First-principles data

Mo4Ag in I4/mmm | SevenNet-l3i5 (machine-learned potential) | shear modulus (Hill average): 37.72 GPa | Young's modulus (Hill average): 104.3 GPa | elastic constant C11: 205.6 GPa | elastic constant C12: 138.5 GPa | elastic constant C13: 119.5 GPa | elastic constant C33: 177.0 GPa
LuScInN3 in Imm2 | PET-OMAD-S (machine-learned potential) | shear modulus (Hill average): 118.8 GPa | Young's modulus (Hill average): 296.3 GPa | Poisson's ratio (Hill average): 0.246 | longitudinal speed of sound in a polycrystal: 6.419 km/s | transverse speed of sound in a polycrystal: 3.724 km/s | elastic Debye temperature: 534.9 K
TlLuTe₂ in No. 166 | PET-OMat-S (machine-learned potential) | shear modulus (Hill average): 18.45 GPa | Young's modulus (Hill average): 46.25 GPa | elastic constant C11: 56.35 GPa | elastic constant C12: 16.25 GPa | elastic constant C13: 21.43 GPa | elastic constant C33: 50.23 GPa
SnGe₄Si₇ in No. 8 | GFN1-xTB (tight binding) | shear modulus (Hill average): 35.89 GPa | Young's modulus (Hill average): 93.31 GPa | Poisson's ratio (Hill average): 0.300 | Vickers hardness (empirical estimate): 5.419 GPa | longitudinal speed of sound in a polycrystal: 5.924 km/s | transverse speed of sound in a polycrystal: 3.167 km/s
LiAsSe₂ in No. 12, initial space group P1̄ | PET-MAD-S 1.6 (machine-learned potential) | shear modulus (Hill average): 14.80 GPa | Young's modulus (Hill average): 36.18 GPa | energy relative to the C2/m structure: 0.00 meV/atom | Poisson's ratio (Hill average): 0.222 | longitudinal speed of sound in a polycrystal: 3.055 km/s | transverse speed of sound in a polycrystal: 1.826 km/s
sodium yttrium fluoride (NaYF₄) in No. 166, using the NaInF₄ cell parameters | PET-MAD-S 1.6 (machine-learned potential) | shear modulus (Hill average): 35.70 GPa | Young's modulus (Hill average): 92.27 GPa | elastic constant C11: 177.2 GPa | elastic constant C12: 63.59 GPa | elastic constant C13: 59.03 GPa | elastic constant C33: 61.55 GPa
LaOs₄Bi₁₂ in No. 204 | PET-MAD-S 1.6 (machine-learned potential) | shear modulus (Hill average): 42.16 GPa | Young's modulus (Hill average): 107.9 GPa | elastic constant C11: 169.8 GPa | elastic constant C12: 37.80 GPa | elastic constant C44: 30.98 GPa | Poisson's ratio (Hill average): 0.280
2H-silicon | DFT (LDA) | shear modulus (Hill average): 64.72 GPa | Young's modulus (Hill average): 158.8 GPa | elastic constant C11: 194.8 GPa | elastic constant C12: 54.43 GPa | elastic constant C13: 37.60 GPa; vs experiment: Si (Fd-3m): shear modulus 67 GPa (polycrystal, 298 K), Young's modulus 162 GPa
MgZn₂Se₃ in No. 156 | MACE-MPA-0 (machine-learned potential) | shear modulus (Hill average): 22.12 GPa | Young's modulus (Hill average): 58.18 GPa | elastic constant C11: 88.94 GPa | elastic constant C12: 37.62 GPa | elastic constant C13: 30.69 GPa | elastic constant C33: 96.23 GPa
rock-salt InN in Fm-3m | DFT (LDA) | shear modulus (Hill average): 109.3 GPa | Young's modulus (Hill average): 274.9 GPa | elastic constant C11: 304.5 GPa | elastic constant C12: 130.5 GPa | elastic constant C44: 127.4 GPa
InGaSSe in Pm | SevenNet-l3i5+D3(BJ) (machine-learned potential) | shear modulus (Hill average): 12.65 GPa | Young's modulus (Hill average): 33.61 GPa | Poisson's ratio (Hill average): 0.329
Hf2ZrCrN4 in Pmm2 | MACE-MPA-0 (machine-learned potential) | shear modulus (Hill average): 110.2 GPa | Young's modulus (Hill average): 286.3 GPa | Poisson's ratio (Hill average): 0.299 | longitudinal speed of sound in a polycrystal: 6.090 km/s | transverse speed of sound in a polycrystal: 3.263 km/s | elastic Debye temperature: 485.6 K
B₂NP in No. 187 | MACE-MPA-0+D3(BJ) (machine-learned potential) | shear modulus (Hill average): 50.80 GPa | Young's modulus (Hill average): 133.7 GPa | elastic constant C11: 495.4 GPa | elastic constant C12: 309.0 GPa | elastic constant C13: -33.28 GPa | elastic constant C33: 97.07 GPa
hexagonal cadmium telluride | Stillinger-Weber (force field) | shear modulus (Hill average): 19.95 GPa | Young's modulus (Hill average): 51.79 GPa | elastic constant C11: 70.65 GPa | elastic constant C12: 30.41 GPa | elastic constant C13: 27.00 GPa | elastic constant C33: 74.09 GPa; vs experiment: CdTe (F-43m): shear modulus 13.9 GPa (polycrystal), Young's modulus 37.3 GPa
wurtzite beryllium selenide | DFT-r2SCAN | shear modulus (Hill average): 55.59 GPa | Young's modulus (Hill average): 135.3 GPa | elastic constant C11: 159.6 GPa | elastic constant C12: 46.57 GPa | elastic constant C13: 29.78 GPa
rocksalt tin monosulfide in No. 225 | PET-OMAD-S (machine-learned potential) | shear modulus (Hill average): 25.06 GPa | Young's modulus (Hill average): 66.22 GPa | elastic constant C11: 149.5 GPa | elastic constant C12: 17.88 GPa | elastic constant C44: 11.36 GPa | Poisson's ratio (Hill average): 0.321; vs experiment: SnS (Pnma): shear modulus 23.1 GPa (at room temperature, from the speeds of sound, on a sintered polycrystal), Young's modulus 39.6 GPa (ultrasonic pulse echo), Poisson's ratio 0.251 (polycrystal, 97% dense, ultrasonic longitudinal and transverse speeds)
Ca₂SnPCl₃ in No. 123 | PET-MAD-S 1.6 (machine-learned potential) | shear modulus (Hill average): 20.95 GPa | Young's modulus (Hill average): 54.01 GPa | elastic constant C11: 90.20 GPa | elastic constant C12: 15.01 GPa | elastic constant C13: 16.98 GPa | elastic constant C33: 107.6 GPa
Fe₅Co₂Pd₂Ni in No. 38 | EAM (force field) (remark: doubtful: it relaxed to a cell whose proportions differ from the given one's by over 8%) | shear modulus (Hill average): 55.13 GPa | Young's modulus (Hill average): 149.3 GPa | Poisson's ratio (Hill average): 0.354 | longitudinal speed of sound in a polycrystal: 5.163 km/s | transverse speed of sound in a polycrystal: 2.454 km/s | elastic Debye temperature: 357.7 K
ordered Al₀.₂₅In₀.₇₅N in No. 221, using the ScIn₃N₄ cell parameters | DFT-r2SCAN | shear modulus (Hill average): 97.66 GPa | Young's modulus (Hill average): 242.3 GPa | elastic constant C11: 226.5 GPa | elastic constant C12: 120.0 GPa | elastic constant C44: 146.5 GPa
zinc oxide (ZnO) in No. 216 | DFT (LDA) | shear modulus (Hill average): 39.70 GPa | Young's modulus (Hill average): 109.9 GPa | elastic constant C11: 183.8 GPa | elastic constant C12: 145.5 GPa | elastic constant C44: 64.40 GPa; vs experiment: ZnO (P63mc): Young's modulus 123.5 GPa (bulk reference value, conventional grain size); ZnO (wurtzite, P63mc): shear modulus 45 GPa
RuCo₂Si₆ in No. 164 | PET-OMat-S (machine-learned potential) | shear modulus (Hill average): 52.88 GPa | Young's modulus (Hill average): 142.3 GPa | elastic constant C11: 211.8 GPa | elastic constant C12: 103.6 GPa | elastic constant C13: 131.5 GPa | elastic constant C33: 228.3 GPa
Sn2Ge3Si3 in P3m1 | PET-OMAD-S (machine-learned potential) | shear modulus (Hill average): 29.99 GPa | Young's modulus (Hill average): 77.60 GPa | elastic constant C11: 106.2 GPa | elastic constant C12: 44.06 GPa | elastic constant C13: 34.83 GPa | elastic constant C33: 125.7 GPa
orthorhombic calcium chloride in No. 58 | DFT-PBEsol | shear modulus (Hill average): 12.43 GPa | Young's modulus (Hill average): 31.38 GPa | Poisson's ratio (Hill average): 0.262 | longitudinal speed of sound in a polycrystal: 4.138 km/s | transverse speed of sound in a polycrystal: 2.350 km/s
ZnIn₂GeO₆ in No. 187 | MACE-MPA-0 (machine-learned potential) | shear modulus (Hill average): 40.01 GPa | Young's modulus (Hill average): 107.4 GPa | elastic constant C11: 213.4 GPa | elastic constant C12: 140.6 GPa | elastic constant C13: 91.96 GPa | elastic constant C33: 96.55 GPa